DFT results

* TaAl(11-20) slab (P6<sub>3</sub>/mmc), 8.7 Å film: r2SCAN+SOC computed band gap 0.00 eV [expt.: bulk TaAl (phase not stated): band gap = 0 eV (metallic, no gap)]
* BeCd<sub>4</sub>SSe<sub>4</sub>(11-20) slab (R3m), 8.2 Å film: N12-SX computed band gap 2.53 eV
* TaNb<sub>2</sub>VN<sub>4</sub> (P-6m2): hybrid DFT (HSE06) computed band gap 0.00 eV
* Rb2PdH2 (I4/mmm): hybrid DFT (HSE06) computed band gap 1.72 eV
* BeZn<sub>2</sub>Te<sub>3</sub>(100) slab (Imm2), 6.3 Å film: DFT (r2SCAN) computed band gap 1.86 eV
* CaNi<sub>2</sub>O<sub>5</sub>(100) slab (Pmmn), 8.9 Å film: N12 (remark: doubtful: the cells may be in different spin or electronic states, so their differences needn't come from the stated change) computed band gap 0.00 eV
* Zr<sub>3</sub>O (P6<sub>3</sub>22): BEEF-vdW computed band gap 0.00 eV
* Nb<sub>2</sub>Si(100) slab (I4/mcm), 12.3 Å film: hybrid DFT (HSE06) computed band gap 0.00 eV
* GaSn<sub>2</sub>Bi(110) slab (I-42d), 4.5 Å film: WC computed band gap 0.00 eV
* Hf<sub>4</sub>CN(110) slab (I4<sub>1</sub>md), 5.3 Å film: hybrid DFT (HSE06) computed band gap 0.00 eV
* CrV<sub>2</sub>MoN<sub>4</sub> (P3m1): HISS computed band gap 0.00 eV
* Cu<sub>2</sub>AlBS<sub>4</sub> (I-4): DFT (LDA) computed band gap 1.86 eV
* perovskite YRuO<sub>3</sub>(100) slab, 11.6 Å film: DFT (r2SCAN) (remark: doubtful: the gap is so narrow that the bands may be crossed or inverted) computed band gap 0.03 eV [expt.: bulk YRuO3 (Pnma): band gap = 0.07 eV (temperature dependence of resistivity)]
* Hf3Zr3GaSb2 (P-62m), (10-10) surface, 6.5 Å film: hybrid DFT (HSE06) computed band gap 0.00 eV
* Zr<sub>2</sub>Sn(001) slab (Pnma), 13.7 Å film: r2SCAN+SOC computed band gap 0.00 eV
* InGaCl6, sheet: HSEsol computed band gap 5.54 eV
* CuSbS (Pnma), (010) surface, 5.9 Å film: hybrid DFT (HSE06) computed band gap 1.18 eV
* Sc6SiSe5, (010) film, about 12 Å thick ({110} on the underlying cubic axes), with Al for the outermost Sc: MS-PBEl computed band gap 0.00 eV
* HfGe2BiO8 (I-4m2), (100) surface, 3.4 Å film: r2SCAN+D3(BJ) computed band gap 0.00 eV
* Ag6AsPO8 (R3): HSE12s computed band gap 1.98 eV
* ScFeCo<sub>2</sub>C (P4/mmm): PBEsol+DMFT computed band gap 0.00 eV
* CsNaCd<sub>2</sub>Sb<sub>2</sub>(11-20) slab (P-3m1), 4.8 Å film: DFT (PBEsol) computed band gap 0.87 eV
* NaHgPS4 (I-4), (100) surface, 6.3 Å film: HISS computed band gap 3.77 eV
* Zr<sub>8</sub>Bi(001) slab (I4/mmm), 6.3 Å film: SOGGA computed band gap 0.00 eV